Computed values

DFT-PBEsol predicts that WAsO5 (Pnma) has an energy of formation of -1.63 eV/atom.

DFT-PBE predicts that V3Sb2Se3 (P-62m) (remark: doubtful: it includes the strain energy of another functional's geometry) has an energy of formation of -0.15 eV/atom.

MACE-MPA-0 (machine-learned potential) predicts that AuPd3In4 (P3m1) has an energy of formation of -0.20 eV/atom.

MACE-MPA-0 (machine-learned potential) predicts that zinc mercury sulfide (ZnHgS2) (R3m) has an energy of formation of -0.44 eV/atom.

DFT-PBEsol predicts that Ga2TeS (R-3m) (remark: doubtful: it includes the strain energy of another functional's geometry) has an energy of formation of -0.27 eV/atom.

DFT-PBEsol predicts that tin lead oxide (Sn9Pb3O16) (C222) has an energy of formation of -1.22 eV/atom.

DFT-PBEsol predicts that In7P6As (Imm2) (remark: doubtful: it includes the strain energy of another functional's geometry) has an energy of formation of -0.19 eV/atom.

DFT-r2SCAN gives SbAl5P3As3 (Cm) (remark: doubtful: it includes the strain energy of another functional's geometry) an energy of formation of -0.46 eV/atom.

PBE+D3(BJ) gives SnSSe (P3m1) (P3m1-type order, 10% pairs of dissimilar atoms) an energy of formation of -0.45 eV/atom.

LAK predicts that SiCO4 (C2) (remark: doubtful: it includes the strain energy of another functional's geometry) has an energy of formation of -2.05 eV/atom.

DFT-PBEsol predicts that lithium bismuth hafnium oxide (LiBiHf2O6) (R3) has an energy of formation of -2.79 eV/atom.

PET-OMat-S (machine-learned potential) predicts that MoRh5 intermetallic (Cm) has an energy of formation of -0.13 eV/atom.

DFT-PBEsol gives AuIn3 intermetallic (I4/mmm) an energy of formation of -0.03 eV/atom.

DFT-PBE predicts that Ag2H2OS (Pm) has an energy of formation of -0.25 eV/atom.

DFT-PBEsol gives scandium gallium nitride (Sc3GaN4) (R-3m) an energy of formation of -1.57 eV/atom.

DFT-PBE predicts that Sc3Al5N8 (Cm) (remark: doubtful: it includes the strain energy of another functional's geometry) has an energy of formation of -1.59 eV/atom.

In experiments on Ta3N5 (Cmcm), the formation enthalpy is -849.8 kJ/mol (powder, high-temperature oxide melt drop solution calorimetry). PET-OMat-S (machine-learned potential) gives Ta3N5 (Imm2) an energy of formation of -0.96 eV/atom.

DFT-PBEsol gives ScZnInO4 (R3m) an energy of formation of -2.20 eV/atom.

DFT-PBEsol predicts that sodium tantalum niobium oxide (Na3TaNb2O9) (Amm2) has an energy of formation of -2.63 eV/atom.

SevenNet-l3i5 (machine-learned potential) predicts that lanthanum silver oxide (LaAgO3) (Pm-3m) has an energy of formation of -1.47 eV/atom.

DFT-PBE predicts that barium strontium titanium oxide (Ba2SrTi3O9) (Amm2) (remark: doubtful: it includes the strain energy of another functional's geometry) has an energy of formation of -3.09 eV/atom.

MACE-MPA-0 (machine-learned potential) gives MgCNi3 (Pm-3m) an energy of formation of -0.16 eV/atom.

DFT (LDA) predicts that scandium aluminum oxide (ScAlO3) (R-3c) has an energy of formation of -3.58 eV/atom.

PET-OMat-S (machine-learned potential) gives Zr3Si3N8 (R-3m) an energy of formation of -1.00 eV/atom.